{"formula": "ordered In0.5GaAl0.5O3", "sg": "No. 146", "xc": "r2SCAN", "cell volume per atom [Å^3/atom]": 10.0}
{"formula": "W2SSe3", "sg": "P3m1", "case": "-0.5% uniaxial strain along [1-100]", "xc": "vdW-DF-C09", "cell volume per atom [Å^3/atom]": 19.4}
{"formula": "AlVC2", "sg": "No. 156", "xc": "PBEsol", "cell volume per atom [Å^3/atom]": 10.5}
{"formula": "WGeSi", "sg": "No. 107", "case": "+1% biaxial strain in the (001) plane", "xc": "revPBE", "cell volume per atom [Å^3/atom]": 14.9}
{"formula": "antiferrodistortive SrTiO3", "xc": "PBE", "cell volume per atom [Å^3/atom]": 12.2, "measured": "volume = 11.84 Å³/atom (diffraction)"}
{"formula": "Cu3SbP2Cl2", "sg": "No. 42", "xc": "PBE+D3", "cell volume per atom [Å^3/atom]": 20.4}
{"formula": "GeSi11", "sg": "No. 8", "xc": "PBE", "cell volume per atom [Å^3/atom]": 20.8}
{"formula": "PtAl2", "sg": "No. 164", "xc": "PBEsol", "cell volume per atom [Å^3/atom]": 15.3, "measured": "PtAl2 (Fm-3m): volume = 17.20 Å³/atom (diffraction)"}
{"formula": "Au2Sn", "sg": "No. 194", "xc": "PBE", "cell volume per atom [Å^3/atom]": 21.0}
{"formula": "Ga2NAs", "sg": "No. 156", "xc": "MACE-MPA-0 (machine-learned potential)", "cell volume per atom [Å^3/atom]": 17.3}
{"formula": "Sn3S4Se2", "sg": "P-3m1", "case": "+1.5% biaxial strain in the (0001) plane", "xc": "PBE+D3(BJ)", "cell volume per atom [Å^3/atom]": 23.8}
{"formula": "BaMnWHfO6", "sg": "No. 216", "xc": "CHGNet 0.3.0 (machine-learned potential)", "cell volume per atom [Å^3/atom]": 13.7}
{"formula": "ordered Ge0.75Si0.25", "sg": "No. 160", "xc": "PBEsol", "cell volume per atom [Å^3/atom]": 22.2}
{"formula": "Pt5InAs", "sg": "No. 123", "case": "+2% biaxial strain in the (100) plane", "xc": "PBE", "cell volume per atom [Å^3/atom]": 17.1}
{"formula": "purple gold (AuAl2)", "xc": "PBE", "cell volume per atom [Å^3/atom]": 18.6, "measured": "volume = 18.00 Å³/atom (diffraction)"}
{"formula": "GaFeO3", "sg": "No. 221", "xc": "PBE+U", "remark": "doubtful", "cell volume per atom [Å^3/atom]": 10.9}